First-principles data

DFT-PBEsol predicts that a freestanding sheet of Zn₂PI (remark: doubtful) has an ionization energy of 4.43 eV.
DFT-PBEsol gives Pb2HfTiO6 in P4mm a lattice constant a of 5.630 Å, a lattice constant c of 4.188 Å, a density of 9.215 g/cm³, a mean distance to the nearest neighbour of 2.045 Å, a shortest distance from Hf to its first shell of neighbours of 1.988 Å and a longest distance from Hf to its first shell of neighbours of 2.200 Å.
DFT-PBE predicts that BiLiS₂ in P4/mmm, tetragonal (+0.75% (001) biaxial strain) has a calculated band gap of 0.00 eV.
DFT-PBEsol predicts that Lu2ScAlO6 in P4/mmm has an elastic constant C13 of 88.94 GPa, an elastic constant C33 of 397.9 GPa, an elastic constant C44 of 82.81 GPa, a Poisson's ratio (Hill average) of 0.264, a longitudinal speed of sound in a polycrystal of 6.595 km/s and a transverse speed of sound in a polycrystal of 3.733 km/s.
PET-OMat-S (machine-learned potential) gives Rh₃Hf in Pm3̄m, cubic (at 20 GPa) a volume of 14.1 Å³/atom. In the lab, Rh3Hf (Pm-3m) at ambient pressure shows a volume of 14.96 Å³/atom (diffraction).
DFT-PBEsol gives Mo₂ZrHfN₄ in Pmm2, orthorhombic (-1% (001) biaxial strain) a volume of 10.5 Å³/atom.
DFT-PBE predicts that GaNi₂Y₆ in Immm, orthorhombic has a volume of 24.8 Å³/atom.
r2SCAN+rVV10 predicts that In₄PAsSb₂ in R3m, rhombohedral (-1% (0001) biaxial strain) (remark: doubtful) has a density of states within about 0.2 eV of the Fermi level of 0.023 states/eV per atom.
DFT (r2SCAN) predicts that AlIn₅N₆ in P31m, trigonal has a hole mass (harmonic mean over directions) of 0.241 m_e, a shear modulus (Hill average) of 65.81 GPa, a Young's modulus (Hill average) of 172.4 GPa, an elastic constant C11 of 245.8 GPa and an elastic constant C12 of 114.3 GPa.
MACE-MPA-0 (machine-learned potential) predicts that Mg4VN4 in P-43m has a volume of 12.3 Å³/atom.
hybrid DFT (HSE06) predicts that GeSnS₃Se in P3m1, trigonal ((0001) plane strained biaxially by -4.5%, remaining dimensions unchanged) (remark: doubtful: so small a gap may close between the k-points) has a calculated band gap of 0.05 eV.
DFT (LDA) predicts that CuCrS2 in P-3m1 has a net moment of 0.75 μB/atom.
DFT (r2SCAN) predicts that spinel Sc₂ZnO₄ (remark: without LO-TO splitting) has a top optical phonon of 634 cm-1.
MACE-MPA-0 (machine-learned potential) gives ilmenite-type SnMnO₃ (-3% (0001) biaxial strain) an energy relative to the unstrained cell of 22.36 meV/atom and a mean in-plane stress, positive in tension of -9.559 GPa.
rev-vdW-DF2 gives MgSnS₂ in P4mm, tetragonal (at 4 GPa) a lattice constant a of 4.818 Å, a lattice constant c of 3.705 Å, a density of 3.999 g/cm³, a mean distance to the nearest neighbour of 2.532 Å, a shortest distance from Mg to its first shell of neighbours of 2.454 Å and a longest distance from Mg to its first shell of neighbours of 2.454 Å.
DFT (LDA) gives Sc5In2N7 in R-3m a hole mass (harmonic mean over directions) of 0.397 m_e.
DFT-PBEsol predicts that AlSb in F4̄3m, cubic (-1.2% (111) biaxial strain) has a calculated band gap of 1.03 eV. In the lab, unstrained AlSb (sphalerite, F-43m) shows a band gap of 1.6 eV (298 K).
revTPSS predicts that PbHgMn₄ in P6̄m2, hexagonal (+2.4% (101̄0) biaxial strain) has a net moment of 0.05 μB/atom.
MACE-MPA-0 (machine-learned potential) predicts that AgH2AlCO5 in Imma has an energy of formation of -1.66 eV/atom.
DFT-PBEsol gives InSc₂YN₄ in P2/m, monoclinic (+2.25% (001) biaxial strain) a longest distance from N to its first shell of neighbours of 2.422 Å and a strain normal to the (001) plane of -1.129 %.
DFT-PBE gives TiMg₂GeO₆ in R3, rhombohedral (-0.8% (101̄0) biaxial strain) a mean electron mass of 1.37 m_e.
DFT-PBE predicts that TaLaO₄ in P4̄m2, tetragonal (remark: doubtful: it includes the strain energy of another functional's geometry) has an energy of formation of -3.04 eV/atom.
PBE+D2 predicts that ordered Ge₀.₂₅Si₀.₇₅O₂ in Pmmm, orthorhombic (at 10 GPa) has a calculated smallest direct gap of 4.383 eV.
RPBE gives zinc-blende GaSb a volume of 31.1 Å³/atom.
DFT-PBEsol gives Sr2SnPbO6 in I4/m a mean electron mass of 0.27 m_e.
PBE+D3(BJ) predicts that VMo₂WTe₈ in Pm, monoclinic has a lattice constant a of 6.319 Å, a lattice constant b of 3.469 Å, a lattice constant c of 13.10 Å, a density of 8.391 g/cm³, a mean distance to the nearest neighbour of 2.714 Å and a β of the conventional cell of 93.97 °.
r2SCAN+D3(BJ) gives a sheet of Al3Se2S a calculated smallest direct gap of 2.323 eV.
PBE+D4 gives In2AsSb in P3m1 a lowest optical phonon at the zone centre (negative if imaginary) of 29.50 cm⁻¹.
DFT-PBE gives Pt in Fm3̄m, cubic a lattice constant a of 3.968 Å, a density of 20.75 g/cm³, a mean distance to the nearest neighbour of 2.805 Å, a shortest distance from Pt to its first shell of neighbours of 2.805 Å and a longest distance from Pt to its first shell of neighbours of 2.805 Å. Measurements on it find a = 3.923 Å (cubic, 300 K) and a density of 21.45 g/cm³ (pure).
PET-OMat-S (machine-learned potential) gives YDy in P6̄m2, hexagonal (remark: without LO-TO splitting) a top optical phonon of 125 cm-1.
DFT-PBE gives Ga3B2As4Sb in R3m (-1% biaxial strain in the (0001) plane) a lattice constant a of 3.832 Å, a lattice constant c of 48.30 Å, a density of 5.289 g/cm³, a mean distance to the nearest neighbour of 2.283 Å, a shortest distance from B to its first shell of neighbours of 2.084 Å and a longest distance from B to its first shell of neighbours of 2.300 Å.
DFT-PBEsol gives Ba2PbGeF12 in C2/m (-1.5% uniaxial strain along [010]) a hole mass (harmonic mean over directions) of 3.247 m_e, an energy relative to the unstrained cell of 0.843 meV/atom and a uniaxial stress, positive in tension of -0.918 GPa.